We ran MS1 on the (10-11) surface of Mn3Fe (P63/mmc) (11.5 Å film) and found that its density of states within about 0.2 eV of the Fermi level is 1.260 states/eV per atom.

When a Ga-on-Sn substitution in SnRhLa (P31m) (1/9 substitution) is calculated with DFT-PBEsol, the substitution energy is 0.42 eV.

When ordered In2Se0.5S0.5 (Pm) is calculated with DFT-PBEsol, the volume is 24.9 Å³ per atom.

When Mo2Co3Si4 (Imm2) is calculated with PBEsol+DMFT, the largest lasting moment of a d shell in the paramagnet is 0.185 μB, the largest instantaneous moment of a d shell is 1.764 μB and the mass enhancement of the quasiparticles is 1.177.

When neutral Sc on the Au site in AuPd2Sc5 (I4/mcm) (32 atoms/cell) is calculated with r2SCAN+SOC, the density of states within about 0.4 eV of the Fermi level is 1.002 states/eV per atom.

When Zr3GeSi (C2/m) is calculated with r2SCAN+SOC, the density of states within about 0.4 eV of the Fermi level is 0.682 states/eV per atom.

We ran DFT-PBEsol on ordered Hf2Sn0.5Ge0.5 (P4/mcc) and found that its formation energy is -0.52 eV per atom.

We ran PBEsol+D3(BJ) on a MgK2H4(001) slab (I4/mmm) (film 13.4 angstroms in thickness) and found that its ionization energy is 3.51 eV.

When a Se-on-Al substitution in chalcopyrite copper aluminum disulfide (1/8 substitution) is calculated with DFT-r2SCAN, the substitution energy is 5.13 eV.

When a freestanding sheet of aluminum monoselenide (AlSe) (P6_3mc) (1-layer) is calculated with DFT (LDA), the electron affinity is 4.09 eV.

When SnGe4Te5 (Cm) is calculated with PET-OMat-S (machine-learned potential), the bulk modulus is 30 GPa.

When NiBa3Sb2O9 (P-3m1) is calculated with DFT-PBEsol, the density of states within about 0.4 eV of the Fermi level is 0.271 states/eV per atom, the spin polarisation near the Fermi level is -68.99 % and the largest spin moment on one atom is 1.572 μB.

When neutral interstitial Ba in AlBaGeF (P4/nmm) (32-atom supercell, elemental reference states) is calculated with PBEsol+D3(BJ) (remark: doubtful: it includes the strain energy of another functional's geometry), the formation energy is 1.77 eV.

We ran DFT-PBEsol on CdLiAgSiSe2S2 (P1) and found that its median energy of the optical transitions is 5.229 eV and its energy of mixing from AgLiCdSiS4 and AgLiCdSiSe4 in the I-4 structure is 0.920 meV/atom.

When V5Nb5TiTa (P2/m) is calculated with optPBE-vdW, the density of states within about 0.4 eV of the Fermi level is 1.573 states/eV per atom.

When Br substituting for S (site 2 of 5) in Zr3Ti2S10 (P-1) (1 in 20) is calculated with r2SCAN+D3(BJ), the lattice constant a is 3.579 Å, the lattice constant b is 6.880 Å, the lattice constant c is 13.68 Å, the mean distance from the doped site to its 3 nearest neighbours is 2.777 Å and the change in volume per atom is 1.360 %.

We ran r2SCAN+D3(BJ) on AlGa5P4As2 (Pm) and found that its calculated widest gap near the Fermi level is 1.616 eV and its calculated gap between filled and empty levels is 1.616 eV.

When ordered LaSi0.875Ge0.125 (Cm) is calculated with HSE03, the density of states within about 0.4 eV of the Fermi level is 0.677 states/eV per atom and the energy of mixing from LaGe and LaSi in the Cmcm structure is 2.366 meV/atom.

We ran DFT-PBEsol on Ga8PGeAs5Sb (P1) (far pair) (remark: doubtful: the reference from which the result counts may be unsound) and found that its interaction energy of the pair (negative for attraction) is -0.161 eV.

We ran r2SCAN+SOC on a C-on-B substitution in Co3ZrB2 (P6/mmm) (1/12 substitution) and found that its density of states within about 0.4 eV of the Fermi level is 0.486 states/eV per atom.

When Al4Mo (I4/m) is calculated with SevenNet-0 (machine-learned potential) (remark: doubtful: it relaxed to a cell whose proportions differ from the given one's by over 8%), the volume is 15.3 Å³ per atom.

When Mg2Zn3S5 (C2) is calculated with DFT-PBEsol, the shear modulus (Hill average) is 25.94 GPa, the Young's modulus (Hill average) is 69.20 GPa, the Poisson's ratio (Hill average) is 0.334, the longitudinal speed of sound in a polycrystal is 5.631 km/s, the transverse speed of sound in a polycrystal is 2.812 km/s and the elastic Debye temperature is 343.2 K.

When a Sr-on-Cd substitution in zinc-blende cadmium sulfide (F-43m) (1/16 substitution) is calculated with DFT-HSE06 (remark: doubtful: it includes the strain energy of another functional's geometry), the substitution energy is -2.26 eV.

When a neutral Te vacancy (5-fold site) in Sc2Te3 (P-1) (30-atom cell, Te-rich) is calculated with DFT-HSE06 (remark: doubtful: it includes the strain energy of another functional's geometry), the formation energy is 4.00 eV.

We ran MS0 on BaCd2 (Imma) and found that its calculated band gap is 0.00 eV.

We ran PET-OMat-S (machine-learned potential) on SnSr2P2 (Cmc2_1) and found that its highest zone-centre vibration of the computed cell is 285.2 cm⁻¹.

When an In substitutional (12-fold site) in beta-tungsten (1/32 substitution) is calculated with GAM (remark: doubtful: it includes the strain energy of another functional's geometry), the substitution energy is 2.13 eV.

We ran r2SCAN+rVV10 on Zn9AgIr2 (P4/mmm) and found that its density of states within about 0.4 eV of the Fermi level is 0.278 states/eV per atom.

We ran mBEEF on InIrY4 (F-43m) (remark: doubtful: it includes the strain energy of another functional's geometry) and found that its formation energy is -0.65 eV per atom.

When a Hf3MgN(110) slab (Cmcm) (film 6.3 angstroms in thickness) is calculated with DFT-r2SCAN, the work function is 3.37 eV.

When a Hf-on-Ti substitution in AuRuTi2 (P4/mmm) (1/16 substitution) is calculated with DFT-r2SCAN, the density of states within about 0.4 eV of the Fermi level is 0.843 states/eV per atom.

Experimentally, undoped MoBi2O6 (orthorhombic gamma (Aurivillius), Pca21) has a band gap of 2.64 eV (powder, UV-visible diffuse reflectance). We ran HISS on a P-on-Bi substitution in MoBi2O6 (P4_2/mnm) (1/8 substitution) and found that its calculated widest gap near the Fermi level is 2.201 eV and its calculated gap between filled and empty levels is 2.201 eV.